How well do first-principles methods describe CsCdAsSe3 (P21/c)?

Volume
- calculated, r2SCAN+rVV10: 32.37 Å³/atom
- lab: 32.15 Å³/atom (296 K, diffraction)